{"compound": "tin(IV) oxide (SnO2)", "space_group": "I-42d", "experiment": "SnO2 (cassiterite, P42/mnm): density 7 g/cm³ (synthetic); SnO2 (tetragonal, P42/mnm): cohesive energy 1370 kJ/mol (atomization energy at 0 K)", "method": "r2SCAN+rVV10", "density [g/cm³]": 4.01, "cohesive energy [eV/atom]": 4.47}
{"compound": "Li4RhH4", "space_group": "I4/m", "experiment": "volume 9.18 Å³/atom (diffraction)", "method": "r2SCAN+rVV10", "volume [Å³/atom]": 8.7}